Calculated properties

DFT (r2SCAN) run on InTi2Se4 (Fd-3m), (100) surface finished: work function φ = 4.47 eV
DFT (r2SCAN) run on HfNbNi2 (Pm, monoclinic) finished: total magnetic moment per atom = 0.00 μB per atom
r2SCAN+rVV10 run on YNbPd2Se5 (C2/m, monoclinic) finished: calculated density = 6.77 g/cm^3, energy above the convex hull of competing phases = 181 meV per atom, E_coh = 4.64 eV atom⁻¹, DOS(EF) = 0.39 per eV per atom
DFT (r2SCAN) run on YCu (Cmcm) finished: cell volume per atom = 21.5 Å³/atom
DFT (r2SCAN) run on Cu2RhIrRe2S8 (I-4), (001) surface finished: surface energy per unit area = 0.90 J m⁻²
DFT (r2SCAN) run on LaAlO3 (C2/c, monoclinic) finished: calculated density = 4.92 g/cm^3, energy above the convex hull of competing phases = 139 meV per atom, E_coh = 6.69 eV atom⁻¹; vs lab value: LaAlO3 (pseudocubic perovskite, R-3c): density = 6.51 g/cm³ (single crystal, 298 K)
DFT (r2SCAN) run on TiFeAl (Pnma, orthorhombic) finished: calculated density = 4.96 g/cm^3, energy above the convex hull of competing phases = 145 meV per atom, E_coh = 4.53 eV atom⁻¹, DOS(EF) = 0.58 per eV per atom
r2SCAN+rVV10 run on LaBiPdS5 (Pc) finished: calculated direct band gap = 0.79 eV
hybrid DFT (HSE06) run on Zn2In2S5 (R3m) finished: calculated direct band gap = 0.81 eV, bandgap calculated with spin–orbit coupling (SOC) = 0.78 eV; vs lab value: band gap = 2.7 eV (IIIa, 300 K, direct, E perpendicular to c, absorption), band gap = 2.65 eV (IIIa, 77 K, direct, E perpendicular to c, reflection)
optB86b-vdW run on Sb2As2Se3 (R-3m) finished: calculated density = 5.92 g/cm^3, energy above the convex hull of competing phases = 30 meV per atom, DOS(EF) = 0.06 per eV per atom
hybrid DFT (HSE06) run on In4(C4H10S)F12·H2O (P1, triclinic) finished: calculated VBM–CBM gap = 3.84 eV
r2SCAN+D4 run on Bi2Se3 (R-3c, rhombohedral) finished: cell volume per atom = 31.0 Å³/atom; vs lab value: Bi2Se3 (R-3m): volume = 28.38 Å³/atom (diffraction)
DFT (r2SCAN) run on Na3La9Gd4Ru4I20 (P1, triclinic) finished: shear modulus = 10 GPa, tensile modulus = 26 GPa
r2SCAN+rVV10 run on MnIrGe (P63/mmc, hexagonal) finished: total magnetic moment per atom = 0.00 μB per atom
DFT (r2SCAN) run on Nb5Ga3 (I4/mcm, tetragonal) finished: ΔEf = -0.41 eV atom⁻¹; vs lab value: formation enthalpy = -212 kJ/mol (give or take 0.018, by direct synthesis calorimetry)
r2SCAN+rVV10 run on ZnGeSb2 (1 0 0) (P21/c, monoclinic) finished: surface energy per unit area = 0.48 J m⁻²
DFT (r2SCAN) run on CoNi4GaTe2 (R-3m) finished: ΔEf = -0.15 eV atom⁻¹
r2SCAN+rVV10 run on Sb2TeS2O14 (C2/m, monoclinic) finished: ΔEf = -1.28 eV atom⁻¹
r2SCAN+U+rVV10 run on Mn7OF12 (P-4, tetragonal) finished: ∠(Si, Sj) for the closest spins that are neither parallel nor antiparallel = 76 °, magnetization allowing for noncollinear spins = 0.00 T, net magnetic moment per magnetic atom with unconstrained spin directions = 0.00 μ_B
DFT (r2SCAN) run on Ba3ZnTiN4 (P-1), no spin finished: ΔEf = -0.98 eV atom⁻¹
DFT (r2SCAN) run on VRuAs (F-43m), (110) surface finished: work function φ = 4.24 eV
DFT (r2SCAN) run on LaAl2 (Cmmm, orthorhombic) finished: bulk elastic modulus = 64 GPa; vs lab value: LaAl2 (Fd-3m): bulk modulus = 69 GPa
DFT (r2SCAN) run on Ti2CuSn (Ama2, orthorhombic) finished: largest atom-resolved magnetic moment = 0.94 μ_B, μ_0M_s = 0.00 T, abs((N_↑ − N_↓)/(N_↑ + N_↓)) at EF = 0.00 %, magnetic energy difference ΔE = E_other − EFM (lowest-energy other order) = -29 meV per magnetic atom
r2SCAN+rVV10 run on Hf2MoO7 (Cc, monoclinic) finished: total magnetic moment per atom = 0.00 μB per atom